Computed values

With PBE, we obtain for MgHfO3 (R-3) (on the lattice of MgTiO3) a mean distance to the nearest neighbour of 1.980 Å and a mean distance from the Hf site to its 3 nearest neighbours of 1.977 Å.
Calculations on YTiO₃ (#221) with PBE yield a volume of 12 Å³/atom. When YTiO3 (Pnma) is measured, the volume is 11.55 Å³/atom (293 K, diffraction).
With revPBE, we obtain for hcp Ag (#194) a density of states within about 0.2 eV of the Fermi level of 0.291 states/eV per atom and a mean Fermi velocity of 13.23 10⁵ m/s.
Calculations on SiSn (#15) with PBEsol yield a formation energy of 0.1 eV/atom.
Calculations on GaAl₂Sb₃ (#156) with r²SCAN+D3(BJ)-ATM+SOC yield a volume of 29 Å³/atom.
With PBE, we obtain for Al₂PAs (#6) a volume of 22 Å³/atom.
Calculations on InGaAl3Sb5 (Imm2) with revPBE+D3(BJ) (remark: doubtful: it includes the strain energy of another functional's geometry) yield a formation energy of 0.0 eV/atom.
Calculations on Na₄AsBr (#139) (-1% biaxial strain in the (001) plane) with PBE yield a lattice constant a of 6.617 Å, a lattice constant c of 7.807 Å, a density of 2.398 g/cm³, a mean distance to the nearest neighbour of 3.047 Å, a shortest distance from As to its first shell of neighbours of 3.047 Å and a longest distance from As to its first shell of neighbours of 3.047 Å.
Calculations on BaSnO₂ (#99) (on the lattice of PbSnO2) with rev-vdW-DF2 yield a lowest optical phonon at the zone centre (negative if imaginary) of 122.6 cm⁻¹.
With PBE, we obtain for Mg₂ScV (#47) (spins alternating (100) planes) a magnetic moment of 0.0 μB/atom.
With PBEsol, we obtain for CoCuGeSi (#26) (-1.2% uniaxial strain along [010]) a calculated band gap of 0.0 eV.
With PET-OMat-S (machine-learned potential), we obtain for a sheet of InS a lowest optical phonon at the zone centre (negative if imaginary) of 35.76 cm⁻¹.
Calculations on ScPb₂SbO₆ (#225) with r²SCAN yield a volume of 13 Å³/atom.
Calculations on TiV₃O₈ (#10) with AM05 yield a density of states within about 0.4 eV of the Fermi level of 0.497 states/eV per atom, a spin polarisation near the Fermi level of 75.37 % and a largest spin moment on one atom of 0.917 μB.
Calculations on Pb2CGe (R3m) with PBE yield a density of states within about 0.2 eV of the Fermi level of 0.256 states/eV per atom and a mean Fermi velocity of 5.633 10⁵ m/s.
With PW91, we obtain for a sheet of Sb₄S₃SeTe₂ (remark: doubtful) an ionization potential of 5.2 eV.